Simulation summary

Task: estimate the PET-OMAD-S+D3(BJ) (machine-learned potential) result for sinoite (Si₂N₂O) (-2.4% biaxial strain in the (010) plane).
Answer: cell volume per atom 11.3 Å³/atom
When unstrained Si2N2O (Cmc21) is measured, the volume is 11.82 Å³/atom (diffraction).

Q: What does PBE give for tetragonal InAlSb₂ (space group P4̄m2, tetragonal)?
A: The cell volume per atom is 33.4 Å³/atom.

Task: estimate the r2SCAN result for tetragonal In₂AlAs₃ (space group I4̄m2, tetragonal) (-3% uniaxial strain along [110]).
Answer: cell volume per atom 26.2 Å³/atom

Task: estimate the optB88-vdW result for trigonal PtSeTe (space group P3m1, trigonal).
Answer: cell volume per atom 24.1 Å³/atom

Task: estimate the revPBE result for monoclinic Ga₅AlP₆ (space group Cm, monoclinic).
Answer: cell volume per atom 21.6 Å³/atom

Task: estimate the PBEsol result for MgCo4O8 (space group R3m).
Answer: cell volume per atom 9.9 Å³/atom

Q: What does PBEsol give for rhombohedral CdHgZn₃S₅ (space group R3m, rhombohedral) (-0.8% biaxial strain in the (0001) plane)?
A: The cell volume per atom is 21.3 Å³/atom.

Q: What does GFN1-xTB (tight binding) give for monoclinic TaNb₃S₈ (space group P2/m, monoclinic) (-1.5% biaxial strain in the (001) plane) (remark: doubtful: this method may have relaxed the cell to another structure than the given one)?
A: The cell volume per atom is 16.0 Å³/atom.

Q: What does PBEsol give for orthorhombic HfO₂ (space group Pca2₁, orthorhombic) (+1% uniaxial strain along [100])?
A: The cell volume per atom is 11.0 Å³/atom.
Experiment gives unstrained HfO2 (P21/c) a volume of 11.53 Å³/atom (diffraction).

Task: estimate the PET-OMat-S (machine-learned potential) result for monoclinic In₃Ga₂N₅ (space group Cm, monoclinic).
Answer: cell volume per atom 14.2 Å³/atom

Task: estimate the GFN1-xTB (tight binding) result for trigonal PbSi₃C₂Ge₂ (space group P3m1, trigonal).
Answer: cell volume per atom 17.3 Å³/atom

Task: estimate the PBE result for tetragonal VN (space group P4/nmm, tetragonal) (at 2 GPa).
Answer: cell volume per atom 8.7 Å³/atom
In experiments on VN (Fm-3m) at ambient pressure, the volume is 8.82 Å³/atom (293 K, diffraction).

Task: estimate the PBE+D3(BJ) result for ZnTe (space group F-43m).
Answer: cell volume per atom 28.2 Å³/atom
Measurements on ZnTe (F-43m) find a volume of 28.22 Å³/atom (diffraction).

Q: What does PET-OMat-S (machine-learned potential) give for tetragonal NaSmS₂ (space group P4/mmm, tetragonal) (-2.4% biaxial strain in the (001) plane)?
A: The cell volume per atom is 22.1 Å³/atom.

Q: What does PBEsol give for CaCl2 (space group Fm-3m)?
A: The cell volume per atom is 24.2 Å³/atom.
As measured, CaCl2 (Pnnm) has a volume of 28.09 Å³/atom (diffraction).

Task: estimate the PET-OMAD-S (machine-learned potential) result for monoclinic PbGe₉ (space group Cm, monoclinic).
Answer: cell volume per atom 24.4 Å³/atom

Q: What does GFN1-xTB (tight binding) give for NbWMo2S8 (space group Cm) (-2.4% uniaxial strain along [010])?
A: The cell volume per atom is 16.6 Å³/atom.

Q: What does rSCAN give for hexagonal HfNbN₂ (space group P6̄m2, hexagonal)?
A: The cell volume per atom is 11.0 Å³/atom.

Q: What does r2SCAN give for WTi3Si4 (space group Pmm2)?
A: The cell volume per atom is 14.8 Å³/atom.

Task: estimate the PBEsol result for trigonal Ga₂NAs (space group P3m1, trigonal) (+2.4% biaxial strain in the (0001) plane).
Answer: cell volume per atom 17.2 Å³/atom

Q: What does LDA give for tetragonal TaNbRu₆ (space group P4/mmm, tetragonal) (-0.8% biaxial strain in the (001) plane)?
A: The cell volume per atom is 13.9 Å³/atom.

Q: What does MACE-MPA-0 (machine-learned potential) give for orthorhombic MoFeCu₂ (space group Pmmm, orthorhombic)?
A: The cell volume per atom is 12.9 Å³/atom.

Task: estimate the CHGNet 0.3.0 (machine-learned potential) result for corundum-type Ga₂O₃.
Answer: cell volume per atom 10.0 Å³/atom
Experimentally, Ga2O3 (C2/m) has a volume of 10.44 Å³/atom (273 K, diffraction).

Task: estimate the PET-OMAD-S+D3(BJ) (machine-learned potential) result for pyrochlore La₂Ti₂O₇ (space group Fd3̄m, cubic).
Answer: cell volume per atom 12.6 Å³/atom
In experiments on La2Ti2O7 (P21), the volume is 12.65 Å³/atom (diffraction).